First-principles data

When VOF (P21/c) is calculated with DFT (PBE), the magnetic moment is 0.67 μB per atom.
We ran r2SCAN meta-GGA on AgCuF6 (P312) and found that its largest atomic magnetic moment is 1.05 μB and its magnetization is 0.00 T.
When Na3AsF6 (C2/m, monoclinic) is calculated with r2SCAN meta-GGA, the theoretical band gap is 5.52 eV.
When NaLiNi2F6 (R3, rhombohedral) is calculated with r2SCAN+U, the average volume per atom is 10.9 Å³ per atom.
When Cs2TlBiF6 (P-3m1, trigonal) is calculated with r2SCAN meta-GGA, the E_form is -2.52 eV/atom.
We ran r2SCAN+rVV10 fit to orders, mean field on CsNaNi2F6 (Amm2, orthorhombic) (transition: Néel) and found that its molecular-field Néel point (fit to ordered spin states) is 406 K.
When GeBr3 (C2/m, monoclinic) is calculated with r2SCAN+D4, the E_form is -0.65 eV/atom.
When α-NiS (j: 1.5, double counting: following, kelvin: 600) is calculated with PBEsol+DMFT at 600 K with J = 1.5 eV, paramagnetic, the band gap of the paramagnetic state from DMFT is 3.0 eV, the largest dynamically screened local magnetic moment along a single axis in the paramagnetic phase (DMFT) is 1.8 μB and the largest instantaneous local magnetic moment along one axis from DMFT is 1.86 μB. In the lab, NiS (hexagonal NiAs-type, low-temperature phase, P63/mmc) shows a band gap of 0.15 eV (single crystal, optical reflectivity).